Computed values

Task: estimate the MACE-MPA-0 (machine-learned potential) result for BaNbO9Sn2Sr2 (P3m1).
Answer: average volume per atom 14.2 Å³ per atom

Task: estimate the r²SCAN result for Al6AsP3Sb2 (P3m1) (-0.5% uniaxial strain along [0001]).
Answer: calculated direct band gap 0.500 eV

Task: estimate the r²SCAN result for O6PtSSr (P312) (remark: doubtful).
Answer: average electron effective mass 4.10 mₑ

Task: estimate the HSE12s result for the Nb-Mo-Ru compound Nb3MoRu2 (P4/mmm).
Answer: average volume per atom 15.8 Å³ per atom

Experimentally, LaIrAsO (P4/nmm) has a = 4.087 Å.
Task: estimate the r²SCAN result for LaIrAsO (P4/nmm).
Answer: mass density 9.653 g/cm^3, mean nearest-neighbour (NN) spacing 2.423 Å, lattice constant a 4.090 Å, lattice constant c 8.680 Å and mean distance between the iridium site and the 4 closest atoms 2.465 Å

Q: What does HLE16 give for the rubidium beryllium arsenide RbBeAs (P-6m2)?
A: The average electron effective mass is 0.66 mₑ.

Task: estimate the r²SCAN result for the W-Ru-Al compound W2RuAl (I4/mmm).
Answer: density of electronic states g(E) within roughly 0.2 eV on either side of the Fermi level 0.721 states/eV per atom, Fermi velocity averaged over the Fermi surface 4.464 10⁵ m/s, direction-averaged Drude plasma frequency 5.691 eV, unscreened plasma energy in the basal plane 6.064 eV, unscreened plasma frequency along c 4.861 eV and direction-averaged ρλ 8.904 10⁻¹⁶ Ω m²

Measurements on BaIn2O4 (P21/c) find a volume of 14.68 Å³/atom (diffraction).
Task: estimate the r²SCAN result for the barium indium oxide BaIn2O4 (P6322).
Answer: average volume per atom 19.3 Å³ per atom

Q: What does HSE06 give for Al5As4Sb (I-4m2)?
A: The E_form is -0.54 eV per atom.

Task: estimate the HSE06 result for the tungsten niobium silicide WNbSi (Pmmn) (remark: doubtful: it includes the strain energy of another functional's geometry).
Answer: E_form -0.43 eV per atom

Q: What does MS2 give for the niobium zirconium titanium nitride NbZr2TiN4 (Pmm2)?
A: The average volume per atom is 11.0 Å³ per atom.

Q: What does r²SCAN give for the lutetium scandium bismuth oxide Lu2ScBiO6 (R3)?
A: The average electron effective mass is 2.01 mₑ.

Q: What does GGA-PBEsol give for Ga3In3P4Sb2 (P3m1) (+3% shear strain between [11-20] and [1-100])?
A: The strain energy is 2.525 meV per atom and the τ is 1.057 GPa.

Q: What does optB86b-vdW give for the Mg-Zn-Zr-Rh compound MgZn3Zr4Rh4 (I4mm) (-1.6% uniaxial strain along [001])?
A: The density of electronic states g(E) within roughly 0.4 eV on either side of the Fermi level is 0.631 states/eV per atom.

Task: estimate the PBEsol+DMFT result for the Au-Ni compound Au3Ni (P63/mmc).
Answer: maximum long-time d-shell magnetic moment in the paramagnetic phase 0.565 Bohr magnetons, instantaneous d-shell moment (maximum over sites) 1.016 Bohr magnetons and effective mass enhancement 2.736

Q: What does r²SCAN give for Sr3Ti2ZrO9 (P-3m1) (-1.2% biaxial strain in the (0001) plane)?
A: The lattice strain Δd/d_0 of the (0001) planes is 0.912 %.